Benchmark for LiH2PO4 (Pna21)

Formation energy: calculated: r2SCAN+rVV10 -1.984 eV/atom; DFT-r2SCAN -1.957 eV/atom | expt.: -1586.6 kJ/mol, or -2.0555 eV/atom (formation enthalpy, 298 K)
Volume: calculated: DFT-r2SCAN 10.19 Å³/atom; r2SCAN+rVV10 9.79 Å³/atom; the RPA on the volume (on r2SCAN's orbitals) 10.19 Å³/atom | expt.: 10.29 Å³/atom (diffraction)
Density: calculated: DFT-r2SCAN 2.12 g/cm³; r2SCAN+rVV10 2.17 g/cm³ | expt.: 2.03 g/cm³